When rhombohedral SnSi4C3Ge2 (R3m) is calculated with PET-OMat-S (machine-learned potential), the mean atomic volume is 15.6 Å3/atom.
In the lab, PbSe (Fm-3m) shows a volume of 28.45 Å³/atom (120 K, diffraction). When rock-salt PbSe (Fm-3m) is calculated with GFN1-xTB (tight binding), the mean atomic volume is 26.0 Å3/atom.